First-principles data

With rVV10, we obtain for a two-dimensional structure of MgSb2F8 in C2/m (2 layers) an ionization potential of 7.1 eV.
With r2SCAN, we obtain for the point defect Mn_La^× in La2MnRh4Ge3 in P-4m2 (30-atom cell) (remark: not the ground state) a mean outward shift of the defect site's first shell of neighbours of -0.048 Å and a largest shift of a host atom of 0.163 Å.
Calculations on V4W(0001) surface in R-3m (13.0 Å film) with PBEsol yield a work function of 3.9 eV.
Calculations on RbO8 in P-1 with r2SCAN+D3(BJ) yield a density of states within about 0.4 eV of the Fermi level of 0.268 states/eV per atom, a shear modulus (Hill average) of 5.55 GPa, a Young's modulus (Hill average) of 15.27 GPa and a Poisson's ratio (Hill average) of 0.376.
Calculations on Ba6Mg7 in R-3m with GAM yield a density of states within about 0.4 eV of the Fermi level of 1.018 states/eV per atom.
Calculations on the point defect Vac_Ca^× in Ca2Cu3Ga in P63/mmc (36-atom cell, from the pure elements) with r2SCAN+SOC yield a defect formation energy of 1.1 eV.
Calculations on Co2B in I4/mcm with r2SCAN yield a density of states within about 0.4 eV of the Fermi level of 0.645 states/eV per atom, a spin polarisation near the Fermi level of -60.47 % and a largest spin moment on one atom of 1.444 μB. Experimentally, Co2B (I4/mcm) has an ordered moment of 0.8 μB (tetragonal CuAl2-type, for Co).
With PET-OMat-S (machine-learned potential), we obtain for EuZnCuGa2 in I212121 a shear modulus (Hill average) of 28.04 GPa, a Young's modulus (Hill average) of 73.04 GPa, a highest zone-centre vibration of the computed cell of 227.7 cm⁻¹, an energy of mixing from EuCu2Ga2 and EuZn2Ga2 in the P4/nmm structure of 2.882 meV/atom, a Poisson's ratio (Hill average) of 0.302 and a longitudinal speed of sound in a polycrystal of 3.684 km/s.
With r2SCAN, we obtain for the point defect Vac_Si^× in ordered Sn0.125Ge0.75Si0.125 in R3m (32-atom cell) a density of states within about 0.4 eV of the Fermi level of 0.133 states/eV per atom.
With r2SCAN+rVV10, we obtain for As2OSe2 in C2/m (remark: doubtful) a hole mass (harmonic mean over directions) of 0.628 m_e.
With HSE06, we obtain for AgIn4(001) surface in I4/m (4.9 Å film) (remark: doubtful: it includes the strain energy of another functional's geometry) a surface energy of 0.4 J/m².
Calculations on the point defect Pd_Rh (site 2 of 2) in RhSi2 in C2/m (1 in 12) with r2SCAN (remark: doubtful) yield a density of states within about 0.4 eV of the Fermi level of 0.222 states/eV per atom.